Computed values

compound & symmetry & case & observed & functional & remark & result \\
\hline
LaMn$_2$Ga$_2$ intermetallic & #139 & - & - & r2SCAN & not the ground state & net magnetization 1.48 μB per atom \\
SrNiAu$_2$ intermetallic & #160 & - & - & HSE06 & - & computed band gap E$_g$ 0.00 eV \\
CaAl2Sb2 & R-3m & - & - & PET-OMAD-S (machine-learned potential) & without LO-TO splitting & highest optical phonon frequency at Γ 394 cm⁻¹ \\
MoCd$_4$ intermetallic & #229 & at the lattice parameters of MoIn$_4$ & - & PBEsol & - & D(E) averaged from about 0.2 eV below to about 0.2 eV above E$_F$ 0.718 states/eV per atom; degree of spin polarisation around E$_F$ -43.96 %; largest single-site spin moment (m$_{max}$) 1.569 μB \\
rubidium beryllium phosphide Rb$_4$BeP$_2$ & #166 & - & - & LDA & - & harmonic average of the effective mass of holes over crystal directions 1.485 mₑ \\
K$_2$Mg$_2$Si$_2$O$_7$ & #162 & under 1.5 GPa pressure & - & PBEsol & - & lowest zone-center optical phonon frequency (negative if imaginary) 131.8 cm⁻¹ \\
In$_4$PN$_2$Sb & #115 & - & - & LDA & - & lowest zone-center optical phonon frequency (negative if imaginary) 32.72 cm⁻¹ \\
CdAlSbSe & #160 & biaxially strained by -3.6% in the (0001) plane, cell otherwise fixed & - & r²SCAN+D3(BJ) & - & computed band gap E$_g$ 0.92 eV \\
Cu$_2$HgSnS$_3$Te & #8 & - & - & r²SCAN+SOC & - & heat of formation -0.33 eV/atom \\
LaCuSnS3 & P21/m & +2% biaxial strain in the (001) plane & - & PBEsol & - & cell volume per atom 23.1 Å³/atom \\
SbNS$_2$Cl$_6$ & #71 & under 1 GPa pressure & SbNS2Cl6 (Immm) at ambient pressure: volume 26.22 Å³/atom (diffraction) & rVV10 & - & cell volume per atom 24.1 Å³/atom \\
PbSi$_3$CGe$_3$ & #38 & - & - & r2SCAN & - & cell volume per atom 19.3 Å³/atom \\